First-principles data

As measured, LaAg (Pm-3m) has a bulk modulus of 48.9 GPa (270 K, from measured elastic constants). r²SCAN gives LaAg (Cmcm) an incompressibility of 50 GPa.

r²SCAN gives Se3 Zr2 (Cc) an incompressibility of 69 GPa.

In the lab, MgSiO3 (R-3) shows a bulk modulus of 212 GPa (ilmenite, adiabatic). r²SCAN predicts that akimotoite (MgSiO3) (R-3) has an incompressibility of 212 GPa.

r²SCAN predicts that Co1 Ir1 Ti1 Zn1 (F-43m) has an incompressibility of 193 GPa.

r²SCAN gives La3Ru2Au (P4/mmm) an incompressibility of 84 GPa.

r2SCAN+U predicts that Fe2HfF8 (I-42m) has an incompressibility of 122 GPa.

r²SCAN gives C4 Mg1 Sc3 (Immm) an incompressibility of 146 GPa.

r²SCAN gives Mo4 Nb1 V5 (P4/mmm) an incompressibility of 220 GPa.

r²SCAN gives Sc2Ni4P3 (P-62m) an incompressibility of 173 GPa.

r²SCAN predicts that Mo1 Rh4 Ti5 (P4/mmm) has an incompressibility of 199 GPa.

r²SCAN gives Ag1 Al8 Pd2 (C2/m) an incompressibility of 112 GPa.

r2SCAN+U predicts that Co1 Cr1 Fe1 O4 (P4<sub>1</sub>22) has an incompressibility of 190 GPa.

r2SCAN+rVV10 gives C1 Sc1 Y1 (P2<sub>1</sub>/m) an incompressibility of 71 GPa.

r2SCAN+U gives SmCoO<sub>3</sub> perovskite an incompressibility of 208 GPa.

r²SCAN gives Ga1 In1 N2 Zr4 (P-6m2) an incompressibility of 150 GPa.

r²SCAN gives Co1 Ga3 Nb2 (P6<sub>3</sub>/mmc) an incompressibility of 173 GPa.